Computed values

HSE03 gives BeZnGeSiAs4 (I-4, tetragonal) a theoretical E_gap of 1.19 eV. PBEsol gives CaBiSbTiO6 (R3) a theoretical E_gap of 2.19 eV. LDA gives CsHSe (P21/m, monoclinic) a theoretical E_gap of 2.36 eV. r2SCAN+D3(BJ) gives As3P (P-1, triclinic) (remark: doubtful: the gap is so narrow that the bands may be crossed or inverted) a theoretical E_gap of 0.04 eV. B3PW91 gives K2NiF4-type Ca2SiO4 (uniaxially strained by +1.6% along [110]) a theoretical E_gap of 6.44 eV. TASK predicts that Ba2LuBiO6 (R-3, rhombohedral) has a theoretical E_gap of 2.77 eV. optB88-vdW gives N (C2221, orthorhombic) (under an applied pressure of 1 GPa) a theoretical E_gap of 6.75 eV. Experiment gives N2 (Pa-3) an optical gap of 8.5 eV (film, 6 K, VUV absorption). BEEF-vdW gives SnO2 (Fddd, orthorhombic) a theoretical E_gap of 1.27 eV. When SnO2 (rutile, P42/mnm) is measured, the band gap is 3.5 eV. HSE03 predicts that Ti2N (P-3m1) (+2.4% shear strain between [11-20] and [1-100]) has a theoretical E_gap of 0.00 eV. CAM-B3LYP gives AlCl2I (C2/m, monoclinic) (using the GaCl2I cell parameters) a theoretical E_gap of 7.65 eV. r2SCAN gives Nb2WCN2 (Amm2, orthorhombic) (under +3% shear between [010] and [001]) a theoretical E_gap of 0.00 eV. PBEsol+D3 gives wurtzite-kesterite Ag2ZnSnS4 ((001) biaxial strain, ε = +0.75%) a theoretical E_gap of 0.60 eV. DSH gives AlB4N5 (I-4) (+1.5% biaxial strain in the (001) plane) a theoretical E_gap of 5.88 eV. HSE12 predicts that Zr2AuAg (I4/mmm) (on the lattice of Zr2AuZn) has a theoretical E_gap of 0.00 eV. r2SCAN+SOC predicts that SrMgCuGa (R3m, rhombohedral) has a theoretical E_gap of 0.00 eV. HSE06 predicts that ordered Mg0.5Zn0.5Ti (P4mm, tetragonal) (using the MgSc2Zn cell parameters) has a theoretical E_gap of 0.00 eV. PBEsol+SOC predicts that Cr2Pt3 (I4/mmm, tetragonal) has a theoretical E_gap of 0.00 eV. DD-RSH-CAM predicts that Ba2CdO3 (C2/c, monoclinic) (using the Ba2ZnO3 cell parameters) has a theoretical E_gap of 4.85 eV. r2SCAN+rVV10 predicts that FeGa (Cmcm, orthorhombic) (remark: not the ground state) has a theoretical E_gap of 0.00 eV. r2SCAN-L predicts that PbZnSSe (P63mc, hexagonal) (under an applied pressure of 1 GPa) has a theoretical E_gap of 0.78 eV. HSE06 gives Sr2MgZnN (P4/mmm, tetragonal) a theoretical E_gap of 0.00 eV. HSE06 gives NbCr3 (Immm, orthorhombic) a theoretical E_gap of 0.00 eV. HSE06 predicts that KLa2NbO6 (C2/m, monoclinic) ((010) biaxial strain, ε = +1.5%) has a theoretical E_gap of 5.27 eV. evGW0@r2SCAN gives MgB2GeN4 (I-42m, tetragonal) (uniaxially strained by -2.4% along [100]) a theoretical E_gap of 4.45 eV.